| Compound | Symmetry | Case | experiment | Theory | Remark | Result |
|---|---|---|---|---|---|---|
| Zn₂SSe(112̄0) | R3m | d_slab = 3.9 Å | - | GGA-PBEsol | - | electron affinity (EA) 3.29 eV |
| SrEuAsI(112̄0) | R3m | d_slab = 8.9 Å | - | PET-OMat-S (machine-learned potential) | - | surface energy per unit area 0.55 J/m2 |
| VGaC₂ | P6₃mc | Hg dopant on a Ga site (Hg_Ga), doped with 25% mercury | - | GGA-PBEsol | doubtful | unit-cell parameter a 3.340 Å; lattice constant c 10.24 Å; mean dopant–neighbour distance over the 4 closest atoms 2.262 Å; change in cell volume per atom 2.934 % |
| Zr₂CSi | Pmc2₁ | - | - | r²SCAN | - | density of states within about 0.2 eV of the Fermi energy 0.232 states/eV per atom |
| RuNbO4 | Cmmm | - | - | GGA-PBEsol | - | unit-cell parameter a 6.494 Å; b 6.596 Å; lattice constant c 3.093 Å; mass per unit volume 6.465 g/cm^3; mean NN distance 1.997 Å; separation of the closest pair of atoms 1.991 Å |
| SnTiS₄ | P2/m | nanosheet, 2-layer slab | - | PBE+D3(BJ) | doubtful | density of states within about 0.2 eV of the Fermi energy 0.125 states/eV per atom |
| MoW₂Si₅Ge | C2 | - | - | DFT-LDA | - | mixing energy relative to W₂MoSi₆ and W₂MoGe₆ in the C222 structure 12.60 meV/atom |
| NaLi2PS4 | I-4 | As substituting for S, 1 in 16 | - | HSE06@PBE | - | theoretical gap between the highest occupied and lowest unoccupied levels 1.295 eV; total magnetization of the cell 1 μB; largest atomic spin magnetic moment 0.278 μB |
| AuCu3-type YSn3 | Pm-3m | (111) surface, 5.4 Å film | - | r²SCAN | - | mean NN distance 3.273 Å; slab thickness between the outermost nuclei 2.765 Å; separation of the closest pair of atoms 3.273 Å |
| PtCu5 | C2/m | (100) surface, 5.2 Å film | - | GGA-PBEsol | - | surface energy per unit area 1.86 J/m2 |
| Y₂GeSiO₇ | Cm | - | - | GGA-PBE | - | volume 13.9 A^3/atom |
| Al₆P₂As₃Sb | Cm | - | - | GFN1-xTB (tight binding) | - | highest phonon frequency at q = 0 for the cell used in the calculation 413.1 cm-1 |
| Sn₄ZnMgO₁₀ | Amm2 | Ga dopant on a Sn site (Ga_Sn) (site 1 of 2), 1 of 12 replaced | - | r²SCAN | doubtful | total magnetization of the cell 1 μB |
| InGaN2 | R-3m | (10-10) surface, 3.7 Å film | In0.5Ga0.5N (alloy, wurtzite, P63mc): band gap = 1.75 eV (film, 295 K, optical absorption) | GGA-PBE | - | theoretical Eg 0.00 eV |
| Ge-III(001) | - | H-passivated thin film, t = 9.0 Å | - | GGA-PBE | - | surface formation energy with respect to the bulk and H₂ molecules 0.486 J/m2 |
| CdO | Fm-3m | neutral O interstitial, 32-atom cell, Cd-rich | - | GGA-PBE | doubtful | energy of formation 3.54 eV |